{"formula": "Cu6MoO8", "sg": "R-3", "xc": "r²SCAN+U", "volume per atom [Å3/atom]": 10.8}
{"formula": "bixbyite indium oxide", "xc": "DFT-r2SCAN", "volume per atom [Å3/atom]": 13.1, "experimental value": "volume = 12.94 Å³/atom (diffraction)"}
{"formula": "thortveitite-type cadmium pyroarsenate", "xc": "PBE0", "volume per atom [Å3/atom]": 13.8, "experimental value": "volume = 13.55 Å³/atom (293 K, diffraction)"}
{"formula": "Pd6Ag3Ge", "sg": "C2/m, No. 12", "xc": "DFT-r2SCAN", "volume per atom [Å3/atom]": 15.7}
{"formula": "Li3YIn4", "sg": "Im-3m, No. 229", "xc": "r²SCAN+rVV10", "volume per atom [Å3/atom]": 22.0}
{"formula": "Sc5Ru3", "sg": "P63/mcm, No. 193", "xc": "DFT-PBEsol", "volume per atom [Å3/atom]": 18.3}
{"formula": "CaAuIn", "sg": "Pnma, No. 62", "xc": "DFT-r2SCAN", "volume per atom [Å3/atom]": 23.9, "experimental value": "volume = 23.72 Å³/atom (diffraction)"}
{"formula": "PtSiSb", "sg": "Pbca", "xc": "r²SCAN+rVV10", "volume per atom [Å3/atom]": 19.3, "experimental value": "volume = 18.99 Å³/atom (diffraction)"}